{"compound": "La2Mn2O3Te2", "space_group": "I4/mmm", "method": "HSE", "a-axis length [Å]": 4.176, "c lattice constant [Å]": 20.78, "crystal density [g/cm^3]": 6.331, "nearest-neighbor distance averaged over all atoms [Å]": 2.423, "minimum first-shell distance around La [Å]": 2.394, "maximum first-shell La–neighbour separation r_max [Å]": 2.394}
{"compound": "hexagonal HfCuSn", "space_group": "P6₃mc", "system": "-2% uniaxial deformation along [1-100]", "method": "r²SCAN", "D(E) averaged from about 0.2 eV below to about 0.2 eV above EF [states/eV per atom]": 0.366, "E_strained − E_unstrained [meV per atom]": 3.972, "stress along the uniaxial loading direction (positive for tension) [GPa]": -3.508}
{"compound": "orthorhombic ordered In₀.₂Ga₀.₂Al₀.₆N", "space_group": "Imm2", "method": "revTPSS", "average electron effective mass [m0]": 0.22}
{"compound": "tetragonal LaTiPd₂", "space_group": "P4/mmm", "system": "lattice parameters set to LaScPd₂ values", "method": "r²SCAN", "ρ0λ along c [10⁻¹⁶ Ω m²]": 15.03}
{"compound": "orthorhombic barium trisulfide (BaS₃)", "space_group": "Cmcm", "system": "lattice parameters set to BaSe₃ values", "method": "r²SCAN", "nearest-neighbor distance averaged over all atoms [Å]": 2.354, "mean distance between the S site and its first-shell neighbors [Å]": 2.075}
{"compound": "tetragonal Ta₂Se", "space_group": "P4/nmm", "system": "+0.8% uniaxial deformation along [100]", "method": "r2SCAN+D3(BJ)", "D(E) averaged from about 0.2 eV below to about 0.2 eV above EF [states/eV per atom]": 0.591, "E_strained − E_unstrained [meV per atom]": 0.724, "stress along the uniaxial loading direction (positive for tension) [GPa]": 1.566}
{"compound": "tetragonal Ta₃Sc₂Zn", "space_group": "P4/mmm", "method": "PET-OMat-S (machine-learned potential)", "volume per atom [Å3/atom]": 19.0}
{"compound": "alpha-SnS", "space_group": "Pnma", "system": "-2.25% uniaxial strain along [010], other dimensions held", "method": "HSE", "nearest-neighbor distance averaged over all atoms [Å]": 2.626, "minimum first-shell distance around S [Å]": 2.626, "maximum first-shell S–neighbour separation r_max [Å]": 2.630}
{"compound": "rhombohedral tantalum diselenide (TaSe₂)", "space_group": "R-3m", "system": "-1.5% uniaxial deformation along [11-20]", "method": "N12", "D(E) averaged from about 0.2 eV below to about 0.2 eV above EF [states/eV per atom]": 0.544, "⟨vF⟩ [10⁵ m/s]": 4.975}
{"compound": "orthorhombic Nb₆Cu₃Ag", "space_group": "Amm2", "method": "rev-vdW-DF2", "theoretical energy gap [eV]": 0.00}
{"compound": "rhombohedral BaTiO3", "space_group": "R3m", "measured": "volume 12.83 Å³/atom (diffraction)", "method": "r²SCAN", "volume per atom [Å3/atom]": 13.0}
{"compound": "geikielite (magnesium titanate)", "system": "-3.6% uniaxial deformation along [1-100], cell otherwise fixed", "method": "r²SCAN", "E_strained − E_unstrained [meV per atom]": 15.05, "stress along the uniaxial loading direction (positive for tension) [GPa]": -13.42}
{"compound": "VTa2N3", "space_group": "R32", "method": "MS-PBEl", "ΔEf [eV/atom]": -1.05}
{"compound": "monoclinic strontium orthogermanate (Sr₂GeO₄)", "space_group": "P2₁/m", "method": "rigid-ion Morse (force field)", "volume per atom [Å3/atom]": 16.8}
{"compound": "orthorhombic ordered Ta₀.₅Nb₀.₅N", "space_group": "Amm2", "method": "r²SCAN", "D(E) averaged from about 0.4 eV below to about 0.4 eV above EF [states/eV per atom]": 0.176, "max. Γ phonon freq. (computed cell) [cm-1]": 673.5, "mixing energy relative to NbN and TaN in the P63/mmc structure [meV per atom]": -5.682}
{"compound": "monoclinic ordered GaP₀.₄As₀.₆", "space_group": "Cm", "system": "pressure: 6 GPa", "method": "GGA-PBEsol", "remark": "without LO-TO splitting", "highest optical phonon frequency at Γ [cm-1]": 392}